DFT results

With r²SCAN, we obtain for In<sub>2</sub>GaTe<sub>3</sub> [Immm] a formation energy of -0.33 eV per atom.

Calculations on an ultrathin sheet of ordered CdSe<sub>0.5</sub>Te<sub>0.5</sub> with rev-vdW-DF2 yield a mean distance to the nearest neighbour of 2.826 Å, a height between the outermost atoms of 9.858 Å, a lattice constant a of 4.050 Å, a lattice constant b of 4.050 Å and a mean distance from the Cd site to its first shell of neighbours of 2.853 Å.

With rSCAN, we obtain for HgZn<sub>5</sub>Te<sub>6</sub> [Pm] a hole mass (harmonic mean over directions) of 0.214 m_e.

With GGA-PBE, we obtain for vanadium pentasulfide (V<sub>2</sub>S<sub>5</sub>) [I4/mmm] (at a pressure of 1.5 GPa) a volume of 28.7 Å³ per atom.

With PET-MAD-S 1.6 (machine-learned potential), we obtain for nisbite (nickel diantimonide) (+1.6% biaxial (010) strain at constant perpendicular cell length) a lowest optical phonon at the zone centre (negative if imaginary) of 80.48 cm⁻¹.

Calculations on hafnium silicate (HfSiO<sub>4</sub>) [I-4m2] with SevenNet-0 (machine-learned potential) (remark: without LO-TO splitting) yield a highest zone-center phonon of 757 cm⁻¹. Measurements on HfSiO4 (I41/amd) find a highest zone-centre phonon of 1022 cm⁻¹ (powder, Raman spectroscopy).

Calculations on FeSi [P63/mmc] (started as NiAs type) with TPSS (remark: doubtful: it includes the strain energy of another functional's geometry) yield an energy relative to the P213 structure of 173.8 meV/atom.

Calculations on LiIn3 [Pm-3m] with PET-OMat-S (machine-learned potential) yield a lowest optical phonon at the zone centre (negative if imaginary) of 57.95 cm⁻¹.